Calculated properties

Ti6N [C2/m], Hf substituting for Ti, 1 in 24 by SevenNet-0 (machine-learned potential) => substitution energy E_sub 0.10 eV
trimagnesium dinitride (Mg₃N₂) [R3̄c], (112̄0) slab, 8.1 Å film by HSE06 => calculated energy gap 1.26 eV; vs experimental value: bulk Mg3N2 (Ia-3): band gap = 2.8 eV
TiSi2-type RuAl₂, platinum-on-aluminum substitution (PtAl), 1 in 16 by SevenNet-0 (machine-learned potential) => substitution energy E_sub -0.46 eV
Y₃NiAl₃Ge₂ [P31m], neutral yttrium vacancy defect (VY), 27-atom cell, from the pure elements by MS-B86bl (remark: doubtful: it includes the strain energy of another functional's geometry) => defect formation enthalpy ΔH_f 3.12 eV
Ba8Sr6Ir [R-3] by PBEsol => ΔH_f -0.06 eV/atom
LaHf2Ir2 [I4/mmm], Pt substituting for Ir, 25% Pt by optPBE-vdW => mean density of states in a window of roughly ±0.4 eV centred on E_F 0.775 states/eV per atom
Zr₃In₄ [P4/mbm] by PET-MAD-S 1.6 (machine-learned potential) => second-order elastic constant C44 41.79 GPa, Γ-point frequency of the computational cell's topmost phonon branch 218.4 cm-1, Hill-averaged Poisson ratio 0.266, longitudinal sound speed in the polycrystalline material 4.406 km/s, transverse sound velocity v_t of the polycrystalline aggregate 2.486 km/s, Debye temperature Θ_D from the average sound velocity 287.2 K
KGeO6I [P312], (11-20) surface, 7.6 Å film by LDA => conduction band minimum below the vacuum level 5.62 eV
barium zinc oxide (BaZnO₂) [Pna2₁] by HSE06 => calculated energy gap 3.82 eV
MgMnZn₆ [Amm2], (010) slab, 8.3 Å film by r2SCAN => magnetic moment 0.43 μB/atom
Rb₂CaThSe₄ [P2/m], gadolinium-on-thorium substitution (GdTh), 1 in 4 by r2SCAN (remark: doubtful) => total magnetic moment per cell 6.62 μB, largest local magnetic moment (spin contribution) 6.992 μB
lithium aluminum diselenide (LiAlSe₂) [Pna2₁] by r2SCAN => volume 23.3 Å^3/atom